Computed values

We ran r2SCAN+rVV10 on LuOF (R-3m) and found that its E_form is -4.08 eV per atom.
When NiBO₃ (Cmcm) is calculated with r2SCAN+U, the calculated smallest direct gap is 0.22 eV.
When RbGeCl₃ (R3c) is calculated with HSE06, the calculated smallest direct gap is 3.90 eV. In the lab, RbGeCl3 (P21/m) shows an optical gap of 3.9 eV (powder, UV-visible absorption edge).
When Au₄GdLi₂ (I4/mmm) is calculated with r²SCAN, the E_form is -0.68 eV per atom.
When GdTlTe₂ (R-3m) is calculated with r²SCAN, the modulus of rigidity is 19.8 GPa and the tensile modulus is 49 GPa.
We ran r²SCAN on TiYGe (I4/mmm) and found that its E_form is -0.81 eV per atom.
We ran HSEsol on AlKPoTe (I2₁2₁2₁) and found that its calculated smallest direct gap is 2.30 eV and its volumetric mass density is 4.55 g/cc.
When A15 IrV₃ (Pm-3n) is calculated with PBE, the E_form is -0.50 eV per atom.
When MnUC₂ (Pnma) is calculated with r2SCAN+rVV10, the volumetric mass density is 11.31 g/cc, the energy relative to competing phases is 39 meV/atom, the E_coh is 6.41 eV per atom and the total DOS at the Fermi energy is 0.66 per eV per atom.
When BaLi₂O₂ (Pnma) is calculated with r²SCAN, the total magnetic moment per atom is 0.00 μB/atom.
When NiCuTl₂Cl₆ (Cmcm) is calculated with r2SCAN+U, the maximum local moment m_max is 1.61 μB, the spontaneous magnetization is 0.00 T and the energy change from FM to the most stable non-FM ordering is -16.5 meV per magnetic atom.
When MnBa₃SbF₅ (P4/nmm) is calculated with r2SCAN+U, the total magnetic moment per atom is 0.00 μB/atom.
When NdZn2 (Imma) is calculated with r²SCAN (remark: 4f levels left out), the calculated VBM–CBM gap is 0.00 eV.
When SrEu2Cl6 (P-62m) is calculated with r²SCAN, the V/N is 25.1 A^3/atom.
When Fe₉Ti₇Si₂ (R-3m) is calculated with r²SCAN, the total magnetic moment per atom is 0.64 μB/atom.
When ZrKSe₂ (R-3m) is calculated with r2SCAN+rVV10, the total magnetic moment per atom is 0.00 μB/atom.
We ran LDA, by a search for non-collinear orders on NaMnGe (P4/nmm) and found that its total magnetic moment allowing for noncollinear order is 0.00 μB per formula unit.
We ran r²SCAN on YSF (P6₃/mmc) and found that its calculated smallest direct gap is 3.69 eV.
When AlSbTe (Pm) is calculated with r2SCANh, the E_form is -0.38 eV per atom.
When Pd₂NaP₂ (I4/mmm) is calculated with r²SCAN, the V/N is 16.2 A^3/atom.
When elpasolite AlNaRb₂F₆ (Fm-3m) is calculated with r²SCAN, the modulus of rigidity is 30 GPa and the tensile modulus is 75 GPa.
When hcp Sr is calculated with r²SCAN, the V/N is 57.1 A^3/atom. Measurements on Sr (Fm-3m) find a volume of 56.32 Å³/atom (diffraction).
We ran r2SCAN+U on Ti₃Li₂O₆ (Cmc2₁) (remark: the magnetic order is undecided) and found that its maximum local moment m_max is 0.64 μB, its spontaneous magnetization is 0.20 T and its energy change from FM to the most stable non-FM ordering is 0.0 meV per magnetic atom.
We ran r²SCAN on CsCaBi (Pnma) and found that its V/N is 42.0 A^3/atom.